DFT results

| crystal | space group | case | method | result | experiment |
|---|---|---|---|---|---|
| ordered Mg₀.₅Zn₀.₅Se | R3m, #160 | phosphorus atom occupying a selenium lattice site (next to 3 Mg and 1 Zn), 7.14% P doping | PBEsol | net spin moment of the cell 0.991 μB; largest spin moment on one atom 0.215 μB | - |
| GeSc₂Se₂Te₂ | Imm2, #44 | - | PBEsol | volume 25.4 Å³ per atom | - |
| Si₂CGe(11-20) surface | P3m1, #156 | 8.6 Å thick film | PBE | work function 4.24 eV | - |
| breithauptite (NiSb) | P6₃/mmc, #194 | - | LDA | volume 16.6 Å³ per atom | volume = 17.22 Å³/atom (diffraction) |
| ordered Li₃SbSe₁.₅S₁.₅ | P1, #1 | - | WC | calculated band gap 1.83 eV | - |
| TiVO₄(100) surface | P-42₁m, #113 | 4.6 Å thick film | MACE-MPA-0 (machine-learned potential) | surface energy 0.67 J/m² | - |
| FePS₃ | C2/m, #12 | free-standing 2D crystal, 1L | rev-vdW-DF2 | work function 5.49 eV | FePS3 (monoclinic layered, C2/m): work function = 5.35 eV ((001) face, ARPES secondary electron cutoff) |
| ordered In₀.₅Ga₀.₅As₀.₂₅P₀.₇₅ | Fmm2, #42 | - | PBEsol | energy of formation -0.27 eV per atom | - |
| BiScSTe₂ | R3m, #160 | free-standing 2D crystal, 2-layer-thick film | HSE06 | calculated smallest direct gap 0.331 eV | - |
| rock-salt TaC | Fm-3m | (110) surface, 9.4 Å film | vdW-DF-C09 | work function 3.93 eV | TaC (Fm-3m): work function = 3.8 eV |
| CuInSe₂(100) surface | Pmn2₁, #31 | 6.2 Å thick film | PBE | surface energy 0.28 J/m² | - |
| LaFeSi(100) surface | P4/nmm, #129 | 6.1 Å thick film | PBEsol | density of states within about 0.2 eV of the Fermi level 1.028 states/eV per atom; spin polarisation near the Fermi level -35.36 %; largest spin moment on one atom 1.323 μB | - |